Simulation summary

Formula; Symmetry; Case; Theory; Remark; Highest phonon wavenumber at q = 0 (without LO–TO splitting) [cm-1]; experiment
SrCa2F6; P-31m; -; vdW-DF-cx; without LO-TO splitting; 400; -
ZrAuCu4; F-43m; -; DFT (PBEsol); without LO-TO splitting; 337; -
LuWO4; P2/c; -; r2SCAN meta-GGA; without LO-TO splitting; 838; -
Be2Hg2ZnS5; I-4m2; -1.2% uniaxial strain along [110]; r2SCAN meta-GGA; without LO-TO splitting; 573; -
Ba2LiO3; Immm; -; r2SCAN meta-GGA; without LO-TO splitting; 412; -
LaHS2; P21/m; -3% uniaxial strain along [100]; PET-MAD-S 1.6 (machine-learned potential); without LO-TO splitting; 2666; -
Mg5ZnTe6; P-31m; +2% uniaxial strain along [0001]; SG4; without LO-TO splitting; 282; -
PbSn5Se6; C2/m; +3.6% shear strain between [001] and [010]; PET-OMat-S (machine-learned potential); without LO-TO splitting; 137; -
Zn2Hg4Se5Te; P3m1; -; r2SCAN meta-GGA; without LO-TO splitting; 216; -
Rh3In4; R-3m; -; MACE-MPA-0 (machine-learned potential); without LO-TO splitting; 175; -
Rb2TaNbO6; Imm2; -; MACE-MPA-0 (machine-learned potential); without LO-TO splitting; 842; -
rock-salt cadmium oxide; -; -1.5% biaxial strain in the (110) plane; PET-OMAD-S (machine-learned potential); without LO-TO splitting; 302; unstrained CdO (rocksalt, Fm-3m): highest zone-centre phonon 262 cm⁻¹ (infrared measurements)
ScMn2Si2; I4/mmm; -; DFT (PBEsol); without LO-TO splitting; 478; -
eta-Ti3N2; -; at 15 GPa; HSE06 hybrid DFT; without LO-TO splitting; 625; -
Ba2Ni3Ga; Pmm2; -; r2SCAN meta-GGA; without LO-TO splitting; 220; -
In3Ga2P4Sb; R3m; -; GFN1-xTB (tight binding); without LO-TO splitting; 360; -
Ta5VC3; P3m1; -; DFT (PBEsol); without LO-TO splitting; 676; -
LaTi2NiPd; I4mm; -; r2SCAN meta-GGA; without LO-TO splitting; 253; -
CsCl-type MnPd; -; +1% biaxial strain in the (110) plane; r2SCAN meta-GGA; "not the ground state; without LO-TO splitting"; 209; -
RuCoGa2; P4/mmm; -; HSE06 hybrid DFT; without LO-TO splitting; 289; -
bismuth monotelluride; Fm-3m; -; r2SCAN meta-GGA; without LO-TO splitting; 96; BiTe (P-3m1): highest zone-centre phonon 128 cm⁻¹ (film, Raman at room temperature)
MgHg3STe3; Amm2; -; optPBE-vdW; without LO-TO splitting; 257; -
hexagonal-diamond germanium; -; -; optB88-vdW; without LO-TO splitting; 271; highest zone-centre phonon 299 cm⁻¹ (4-layer polytype, powder, Raman)
V3RuN; Pm-3m; -; HSE12s; without LO-TO splitting; 766; -
MnPd2In; Fm-3m; -; DFT (PBEsol); without LO-TO splitting; 190; -
NaCuSe; Cmcm; -; r²SCAN+D3(BJ)-ATM; without LO-TO splitting; 314; -
TaP; I41md; -3.6% uniaxial strain along [001]; r2SCAN meta-GGA; without LO-TO splitting; 424; unstrained TaP (I41md): highest zone-centre phonon 411 cm⁻¹ (single crystal, Raman at room temperature)
MgLa2Y; P4/mmm; -; HSE06 hybrid DFT; without LO-TO splitting; 182; -
SrNi2Si2; I4/mmm; -3.6% biaxial strain in the (001) plane; HSE12s; without LO-TO splitting; 373; -
ZrTa3Ge2; I4mm; -; DFT (PBEsol); without LO-TO splitting; 263; -
Sc2RuPt; P4/mmm; -; HSE06 hybrid DFT; without LO-TO splitting; 351; -
Sr2AgAu4Sb3; P-4m2; on the lattice of Ba2AgAu4Sb3; PET-MAD-S 1.6 (machine-learned potential); without LO-TO splitting; 160; -